DFT results

crystal  space group  observed  functional  result
TaNb  Pm-3m, #221  -  DFT-PBEsol  logarithmic mean energy of the phonons that couple, with spin-orbit coupling 13.4 meV; London penetration depth without defects, with spin-orbit coupling 32 nm; coherence length without defects, with spin-orbit coupling 35 nm; spread of the superconducting gap over the Fermi surface, with spin-orbit coupling 22 %; product of λ and the phonons' mean square energy, with spin-orbit coupling 274 meV²
K3Au4Zn5  R3m  -  r2SCAN+rVV10  volume 21 Å³ per atom
Sc₂TcZn  Fm-3m, #225  -  DFT (r2SCAN)  volume 17 Å³ per atom
LiTlTe₂  I-42d, #122  -  r2SCAN+rVV10  lowest optical vibration 32 cm⁻¹; highest vibration at Γ, with the longitudinal shift 340 cm⁻¹
RbPdPb  P21/m  -  DFT-PBEsol  density 6.86 g/cm³; states at Fermi level 0.29 per eV per atom
AgAuCl₂  C2/m, #12  -  DFT (r2SCAN)  electron effective mass 0.50 electron masses
Li₂CdGeS₄  Pmn2₁, #31  -  DFT (r2SCAN)  magnetic moment 0.0 μB per atom
In₂SnP₂  R3m, #160  -  DFT (r2SCAN)  density 4.93 g/cm³; cohesive energy 3.20 eV/atom; states at Fermi level 0.037 per eV per atom
BaSr₃As₂  P-3m1, #164  -  DFT (r2SCAN)  magnetic moment 0.0 μB per atom
H₃AsO₃  R3, #146  -  r2SCAN+rVV10  lattice energy 135.1 kJ/mol
VReRhGa  F-43m, #216  -  DFT (r2SCAN)  density 12.40 g/cm³; energy above competing phases 190 meV/atom; cohesive energy 5.52 eV/atom; states at Fermi level 0.25 per eV per atom
LiNb₂O₄H  R-3m, #166  -  DFT (r2SCAN)  hole mass in the heaviest direction 1.65 mₑ; holes' distance to the next band at their edge 0.94 eV; electrons' least distance to the next band, among the states near their edge 0.00 eV; holes' least distance to the next band, among the states near their edge 0.61 eV
ZrTa₄H₅  Cccm, #66  -  DFT (r2SCAN)  formation energy -0.3 eV per atom
Sc₂Ni₂Sn  P4/mbm, #127  volume = 17.00 Å³/atom (diffraction)  r2SCAN+rVV10  volume 17 Å³ per atom
Ba₂YPaO₆  Fm-3m, #225  -  hybrid DFT (HSE06)  theoretical least direct gap 5.57 eV
anti-Th3P4-type La₄Bi₃  -  -  DFT (r2SCAN)  magnetic moment 0.4 μB per atom